Calculated properties

1T-HfSe2 (P-3m1); r²SCAN+rVV10; atomic volume: 25.2 Å3/atom
BiNiO3 (P4mm, no. 99); GGA-PBE; atomic volume: 11.8 Å3/atom
3R-ScCuO2, P = 6 GPa; r²SCAN; atomic volume: 12.3 Å3/atom; vs observed: ScCuO2 (R-3m) at ambient pressure: volume 12.75 Å³/atom (diffraction)
RbLiTa2O6 (Amm2, no. 38); GGA-PBE; atomic volume: 13.1 Å3/atom
RbNbF3 (Pm-3m, no. 221), P = 4 GPa; GGA-PBE; atomic volume: 15.8 Å3/atom
TaSbO5 (I4mm, no. 107), P = 20 GPa; GGA-PBEsol; atomic volume: 15.5 Å3/atom
MgZn5S4Te2 (P3m1, no. 156), (0001)-plane biaxial strain: +4.5%; PET-OMAD-S (machine-learned potential); atomic volume: 24.0 Å3/atom
Ca3Ni3Cu5Sn4 (P6_3mc, no. 186); GGA-PBE; atomic volume: 18.3 Å3/atom
Ti3InN4 (Pm-3m); GGA-PBE; atomic volume: 10.5 Å3/atom
TaNb4N5 (R-3m, no. 166), P = 4 GPa; GGA-PBEsol; atomic volume: 10.4 Å3/atom
chalcopyrite AgGaSe2, (001)-plane biaxial strain: -3.6%; LDA; atomic volume: 23.6 Å3/atom; vs observed: unstrained AgGaSe2 (I-42d): volume 24.42 Å³/atom (diffraction)
HfZr3Se8 (P-43m, no. 215); MACE-MPA-0 (machine-learned potential); atomic volume: 24.3 Å3/atom